DFT results

According to MACE-MPA-0 (machine-learned potential), hexagonal NbRh₃ [P6₃/mmc] has a volume of 14.8 Å³/atom. In the lab, NbRh3 (Pm-3m) shows a volume of 14.34 Å³/atom (diffraction). At the SCAN+rVV10 level, rhombohedral ordered Sr₀.₅Ca₀.₅S₀.₅Se₀.₅ [R3m] shows a volume of 26.6 Å³/atom. At the GGA-PBEsol level, orthorhombic TiSiGe [Amm2] (biaxially strained by +1.5% in the (010) plane) shows a volume of 15.1 Å³/atom. According to HSE, monoclinic Cu₂CdGeS₂Se₂ [C2] has a volume of 21.7 Å³/atom. At the r²SCAN level, tetragonal PoCl₂ [P4/mmm] (input space group Pmmm, No. 47) shows a volume of 28.2 Å³/atom. In the lab, PoCl2 (Pmmm) shows a volume of 23.77 Å³/atom (diffraction). At the GFN1-xTB (tight binding) level, monoclinic ordered InP₀.₅As₀.₅ [Pm] shows a volume of 27.3 Å³/atom. According to GGA-PBEsol, orthorhombic Fe₆Pt₅Ni [Immm] (biaxially strained by -1% in the (100) plane) has a volume of 12.9 Å³/atom. At the GGA-PBEsol level, pyrite-type CoPS shows a volume of 12.7 Å³/atom. At the r²SCAN level, orthorhombic La₂SbSe [Imma] shows a volume of 31.9 Å³/atom. According to rVV10, triclinic C₁₈H₁₀S₄ [P1̄] has a volume of 11.9 Å³/atom. At the HSE12s level, orthorhombic BaZnGa₂ [Cmcm] shows a volume of 24.9 Å³/atom. According to r²SCAN, orthorhombic Nb₄ReMo [Cmmm] (under an applied pressure of 4.5 GPa) has a volume of 16.6 Å³/atom. At the r2SCAN+rVV10 level, tetragonal HgF [I4/mmm] shows a volume of 17.9 Å³/atom. When HgF (I4/mmm) is measured, the volume is 18.25 Å³/atom (diffraction). According to r2SCAN+D3(BJ), trigonal TiWS₂Se₂ [P3̄m1] has a volume of 19.8 Å³/atom. According to LDA, trigonal Hf₃Se₂Te₄ [P3̄m1] has a volume of 26.1 Å³/atom. According to GGA-PBEsol, hexagonal Zr₃Co₂Ga₃ [P6̄2m] has a volume of 16.3 Å³/atom.